Simulation summary

According to r2SCAN+D3(BJ), a 2D sheet of ZrSe3 (zirconium selenide) in P21/m (number of layers: 1) has a calculated min. direct gap of 1.020 eV.
According to PW91, a (111) slab of fluorite CdF2 in Fm-3m (slab thickness = 12.7 Å) has a calculated min. direct gap of 3.354 eV. In the lab, bulk CdF2 (Fm-3m) shows a smallest direct gap of 8.7 eV.
According to PBE0@PBE, a (10-10) slab of wurtzite SZn in P63mc (slab thickness = 13.3 Å) has a calculated min. direct gap of 4.054 eV. Experimentally, bulk SZn (2H, P63mc) has a band gap of 3.91 eV (2 K, gap at Gamma).
According to DFT-PBEsol, a (11-20) slab of AsCdGeP in R3m (slab thickness = 10.2 Å) (remark: doubtful: the gap is so narrow that the bands may be crossed or inverted) has a calculated min. direct gap of 0.252 eV.
At the DFT-PBEsol level, a (11-20) slab of ScZnInO4 (scandium zinc indium oxide) in R3m (slab thickness = 6.8 Å) shows a calculated min. direct gap of 1.863 eV.
At the HSE06@PBE level, a (10-10) slab of InAlS3 (indium aluminum sulfide) in R-3 (slab thickness = 3.7 Å) shows a calculated min. direct gap of 2.985 eV.
According to HSE06@PBE, the (100) surface of θ-Al2O3 in C2/m (17.4 Å film) has a calculated min. direct gap of 6.265 eV. In experiments on bulk Al2O3 (R-3c), the band gap is 8.8 eV.
At the PBE+D3 level, a sheet of In2SeS in P-3m1 (3 layers) shows a calculated min. direct gap of 1.059 eV.
At the DFT-HSE06 level, a (110) slab of ClFOPb2 in Cmme (slab thickness = 5.3 Å) shows a calculated min. direct gap of 4.059 eV.
According to HSE06@PBE, a (110) slab of AlAsINa in Fmmm (slab thickness = 8.8 Å) has a calculated min. direct gap of 1.280 eV.
According to DFT-PBEsol, Cd3SeTe2 in Imm2 has a calculated min. direct gap of 0.348 eV.
At the HSE06@PBE level, a sheet of WMo2S6 in Cm (1 layer) shows a calculated min. direct gap of 2.241 eV.
At the HSE06@PBE level, a (11-20) slab of PbSSnTe in R3m (slab thickness = 8.8 Å) shows a calculated min. direct gap of 1.538 eV.
According to rev-vdW-DF2, a sheet of Hf4ZrSe10 in C2/m (2 layers) has a calculated min. direct gap of 0.434 eV.
At the DFT (LDA) level, a (010) slab of AsGaIn2P2 in Imm2 (slab thickness = 18.3 Å) shows a calculated min. direct gap of 0.770 eV.
According to HSE06@PBE, a (11-20) slab of Al2AsGaSb2 in P3m1 (slab thickness = 4.3 Å) has a calculated min. direct gap of 2.102 eV.
According to PBE0@PBE, Cd2SeTe in P3m1 has a calculated min. direct gap of 1.661 eV.
According to DFT-PBE, a (11-20) slab of BeZnSe2 (beryllium zinc selenide) in P3m1 (slab thickness = 5.8 Å) has a calculated min. direct gap of 2.729 eV.
According to HSE06@PBE, the (100) surface of CaCdF4 in C2/m (6.2 Å film) has a calculated min. direct gap of 6.524 eV.
According to r2SCAN+rVV10, a 2D sheet of S3SeW2 in Pm (layer count 2) has a calculated min. direct gap of 1.821 eV.
According to HSE06@PBE, yellow-phase CsI3Pb has a calculated min. direct gap of 3.155 eV.
At the PBE+D3(BJ) level, a 2D sheet of ILaO in P4/nmm (number of layers: 1) shows a calculated min. direct gap of 3.465 eV. As measured, bulk ILaO (P4/nmm) has an optical gap of 4.82 eV (powder, diffuse reflectance edge).
According to DFT-PBEsol, a (010) slab of CGe7 in Cm (slab thickness = 7.6 Å) (remark: doubtful: the gap is so narrow that the bands may be crossed or inverted) has a calculated min. direct gap of 0.215 eV.
At the PBE0@PBE level, the (010) surface of LaYO3 in P21/m (7.6 Å film) shows a calculated min. direct gap of 5.239 eV.